DFT results

Crystal; Space group; Case; measured; Theory; Remark; Result
Al2LaLuO6; Pmma; Pmma chemical order, 67% hetero-pairs; -; DFT-PBE; -; "ρ_calc 7.231 g/cm^3; average nearest-neighbour interatomic distance 1.989 Å; unit cell dimension a 7.522 Å; b-axis length 5.313 Å; cell length c 5.331 Å"
MgNi2Zn; Fm-3m; lattice fixed to that of MgNi2Sn; -; DFT-PBEsol; -; "average nearest-neighbour interatomic distance 2.638 Å; average Zn-site bond length (8 nearest neighbors) 2.638 Å"
Ge7Si3; R3m; external pressure of 1 GPa; -; PBE0; -; calculated bandgap energy 1.59 eV
CdSSeZn; R3m; -; Cd0.5Zn0.5S0.5Se0.5 (wurtzite, P63mc): band gap 2.43 eV (film, 300 K, optical transmission); HSE06@PBE; -; calculated direct gap Eg,dir 2.142 eV
AlIn3P4; P-43m; -; -; DFT-r2SCAN; -; hole effective mass (harmonic mean over directions) 0.259 m0
CGe3; P-4m2; -; -; PET-OMAD-S (machine-learned potential); -; "C44 77.39 GPa; νH 0.266; calculated Vickers hardness (empirical relation) 8.625 GPa; longitudinal acoustic velocity (polycrystalline average) 5.618 km s⁻¹; transverse acoustic velocity vT in polycrystalline form 3.171 km s⁻¹; Debye temperature ΘD from the average sound velocity 410.0 K"
BaO2Sn; Pma2; -; -; rev-vdW-DF2; -; hole effective mass (harmonic mean over directions) 0.590 m0
TaNbCN; Pm; +2% biaxial strain in the (001) plane; -; DFT-PBEsol; -; "density of states within about 0.2 eV of the Fermi energy 0.556 states/eV per atom; strain energy per atom 19.30 meV per atom; average in-plane normal stress (+ tensile, − compressive) 13.73 GPa"
C54-Si2Ti; -; -2.4% (010) biaxial strain; unstrained Si2Ti (Fddd): volume 14.14 Å³/atom (diffraction); PET-MAD-S 1.6 (machine-learned potential); -; average volume per atom 13.3 Å3/atom
Al2InN6Sc3; C2; uniaxially strained by -3% along [001]; -; DFT-PBEsol; -; electron band mass 0.45 m0
AlN3ScY; Pm; -; -; MACE-MPA-0 (machine-learned potential); -; bulk modulus K 156 GPa
Ge2SSe; Pmn21; shear strain of +2.4% between the [100] and [001] directions; unstrained Ge2SSe (alloy, Pnma): smallest direct gap 1.38 eV (polarised absorption and photoreflectance); GW (G0W0 from PBE); -; calculated direct gap Eg,dir 1.586 eV
BiMo2O6Tl; Pmm2; +3% (100) biaxial strain; -; r2SCAN+rVV10; -; "density of states within about 0.2 eV of the Fermi energy 0.290 states/eV per atom; average in-plane normal stress (+ tensile, − compressive) 8.787 GPa"
GeHg2Se4; I-4; -; volume 25.87 Å³/atom (150 K, diffraction); RPBE; -; average volume per atom 30.9 Å3/atom
ZnAu2PbSn2; R3m; -; -; DFT (LDA); -; density of states within about 0.2 eV of the Fermi energy 0.367 states/eV per atom
S2ScTl; P63/mmc; -1% (0001) biaxial strain; -; DFT-PBEsol; -; "strain energy per atom 1.530 meV per atom; average in-plane normal stress (+ tensile, − compressive) -1.123 GPa"
BiMn2SbSr; P3m1; -; -; MACE-MPA-0 (machine-learned potential); -; ΔEf -0.15 eV/atom
Hf2Zr2NbN5; Cm; -; -; PET-OMat-S (machine-learned potential); -; "Voigt–Reuss–Hill shear modulus 122.3 GPa; Young's modulus (Voigt–Reuss–Hill average) 316.1 GPa; νH 0.292; longitudinal acoustic velocity (polycrystalline average) 6.472 km s⁻¹; transverse acoustic velocity vT in polycrystalline form 3.507 km s⁻¹; Debye temperature ΘD from the average sound velocity 512.8 K"
Ba3Mn4Hg6In; Immm; -; -; DFT-PBE; -; "unit cell dimension a 4.812 Å; b-axis length 11.12 Å; cell length c 14.18 Å"
HfGeO4; P-421m; -; -; WC; -; calculated bandgap energy 2.50 eV
LiSi2N3; Cmc21; -; -; DFT-PBEsol; -; average volume per atom 9.7 Å3/atom
GePd2Si; Pmc21; -; -; DFT-r2SCAN; -; density of states within about 0.2 eV of the Fermi energy 0.262 states/eV per atom
CoIr; R-3m; -2.25% (0001) biaxial strain; -; PW91; not the ground state; net spin moment 0.69 μB/atom
Hf4Si8Ta3Ti; Pmm2; -; -; DFT-PBEsol; -; density of states within about 0.4 eV of the Fermi energy 0.529 states/eV per atom
tetragonal NbRu; -; -; volume 15.21 Å³/atom (diffraction); MACE-MPA-0 (machine-learned potential); -; average volume per atom 16.0 Å3/atom
HfZrC2; P4/mmm; -0.5% uniaxial strain along [001]; -; DFT (LDA); -; density of states within about 0.2 eV of the Fermi energy 0.145 states/eV per atom
Pb2TiHfO6; Amm2; at 6 GPa; -; DFT-PBEsol; -; "longest O bond length in the first coordination shell 2.048 Å; volume change -4.012 %"
Mg2GeSiO6; R3; -; -; DFT-PBE; -; calculated direct gap Eg,dir 4.545 eV
GaS; -; sheet, -1.2% in-plane biaxial strain; -; RPBE; -; lowest ω_opt(Γ) (< 0 if imaginary) 68.53 cm^-1
NiAs2; C2/c; +2% uniaxial strain along [001]; -; PET-OMAD-S (machine-learned potential); without LO-TO splitting; highest Γ-point phonon frequency 304 cm^-1
B2 AlSc; -; +1.5% (111) biaxial strain; -; DFT-PBEsol; without LO-TO splitting; highest Γ-point phonon frequency 290 cm^-1
CsCl-type CsH; Pm-3m; -; CsH (Fm-3m): band gap 4.4 eV (at zero pressure); HSE06@PBE; -; calculated bandgap energy 3.51 eV